With MGGAC, we obtain for monoclinic SnThLi2Se4 (P2/m, no. 10) (remark: doubtful) a directional harmonic mean hole mass ⟨1/mh*⟩⁻¹ of 0.647 m_e.
Calculations on rhombohedral ZrYN2 (R-3m, no. 166) with hybrid DFT (HSE06) yield a calculated bandgap energy of 0.00 eV.
Calculations on Y3GaSe2 (Immm) (+2% biaxial strain in the (001) plane, other dimensions held) with DFT (r2SCAN) (remark: without LO-TO splitting) yield a maximum zone-center phonon frequency (no LO-TO splitting) of 199 cm^-1.
With hybrid DFT (HSE06), we obtain for orthorhombic AgRhMo (Imm2, no. 44) a lowest zone-center optical phonon frequency (negative if imaginary) of 139.5 cm^-1.
With SCAN, we obtain for trigonal KCsSeS (P3m1, no. 156) a formation enthalpy of -1.12 eV/atom.
With SOGGA, we obtain for tetragonal Li5PS (P4/mmm, no. 123) a θD from elastic constants of 660.7 K.
With SOGGA11, we obtain for tetragonal BiCdO2I (I4mm, no. 107) a lowest zone-center optical phonon frequency (negative if imaginary) of 34.13 cm^-1.
Calculations on gamma-MoC (P-6m2) with TM yield an electronic density of states near the Fermi level (within about 0.2 eV) of 0.205 states/eV per atom and a mean Fermi velocity ⟨vF⟩ of 5.672 10⁵ m/s.
With MACE-MPA-0+D3(BJ) (machine-learned potential), we obtain for 1T-HfSe2 (+3% shear strain between [1-100] and [0001]) an E(ε) − E(0) of 0.826 meV atom⁻¹ and a σ_shear of 0.356 GPa.
Calculations on Y3SnSb4 (Pm-3m) with vdW-DF2 yield a bulk modulus of 49 GPa.
With DFT (PBEsol), we obtain for CaBi2ZrO6 (R3) (at 6 GPa) (remark: without LO-TO splitting) a maximum zone-center phonon frequency (no LO-TO splitting) of 660 cm^-1.
Calculations on rhombohedral GaIn3AsSb3 (R3m, no. 160) with DFT (PBEsol) yield a GH of 23.15 GPa, a VRH Young's modulus of 59.65 GPa, a C11 of 80.82 GPa, a C12 of 31.54 GPa, a C13 of 27.10 GPa and a C33 of 89.77 GPa.
With r²SCAN+rVV10, we obtain for trigonal Ag2PdI6 (P-31m, no. 162) (remark: doubtful: it includes the strain energy of another functional's geometry) a formation enthalpy of -0.42 eV/atom.
Calculations on tetragonal TaTiSi (P4/nmm, no. 129) with DFT (r2SCAN) yield a cell parameter a of 3.737 Å, a c-axis lattice parameter of 7.094 Å, a crystal density of 8.612 g/cm3, an average distance from each atom to its closest neighbor of 2.603 Å and an average distance from Ti to its 5 nearest neighbors of 2.684 Å.
Calculations on hexagonal AgPt (P-6m2, no. 187) with hybrid DFT (HSE06) yield a formation enthalpy of -0.07 eV/atom.
With rVV10, we obtain for orthorhombic ScGeSe3 (Cmc2_1, no. 36) (+1% biaxial strain in the (010) plane, other dimensions held) a lowest zone-center optical phonon frequency (negative if imaginary) of 27.75 cm^-1.
Calculations on trigonal ordered AlP0.5As0.5 (P3m1, no. 156) with DFT (LDA) yield an atomic volume of 21.2 Å^3/atom.
With DFT (r2SCAN), we obtain for MgZnS2 (Pna21) (+1% biaxial strain in the (001) plane, other dimensions held) a lowest zone-center optical phonon frequency (negative if imaginary) of 77.10 cm^-1, a mean electronic dielectric constant ε∞ of 4.479 and an orientationally averaged refractive index in the long-wavelength limit of 2.116.
With HSE03, we obtain for tetragonal Au2Ni4MnMgN2 (I4/mmm, no. 139) (-3% biaxial strain in the (100) plane) (remark: not the ground state) a total magnetic moment per atom of 0.57 Bohr magnetons per atom.
With TASK, we obtain for trigonal Zn4Ca2S5Se (P3m1, no. 156) an electron effective mass m* of 0.28 m_e.
Calculations on orthorhombic TlBaSb (Cmc2_1, no. 36) with DFT (PBEsol) yield a cell parameter a of 4.840 Å, a b-axis lattice constant of 8.367 Å, a c-axis lattice parameter of 11.01 Å, a crystal density of 6.904 g/cm3, an average distance from each atom to its closest neighbor of 3.192 Å and an average distance from Tl to its 3 nearest neighbors of 3.098 Å.
With DFT (r2SCAN), we obtain for trigonal LaKSe2 (P-3m1, no. 164) an electron effective mass m* of 0.86 m_e.
Calculations on tetragonal SnZnSb2 (I-42d, no. 122) (+2.4% biaxial strain in the (001) plane) with PET-OMAD-S (machine-learned potential) (remark: without LO-TO splitting) yield a maximum zone-center phonon frequency (no LO-TO splitting) of 194 cm^-1.
With DFT (r2SCAN), we obtain for 15R-ZnS (-3% uniaxial strain along [1-100]) (remark: without LO-TO splitting) a maximum zone-center phonon frequency (no LO-TO splitting) of 345 cm^-1. When unstrained ZnS (F-43m) is measured, the highest zone-centre phonon is 277 cm⁻¹ (Raman scattering at room temperature).